{"compound": "Rb4I3Br", "space_group": "Pm-3m", "method": "HSEsol", "calculated band gap Eg [eV]": 4.90}
{"compound": "GaAl2N3", "space_group": "I-4m2", "measured": "GaAl2N3 (alloy, P63mc): band gap = 4.87 eV (film, optical transmittance and reflectance)", "method": "DFT (LDA)", "calculated Eg^dir [eV]": 3.393}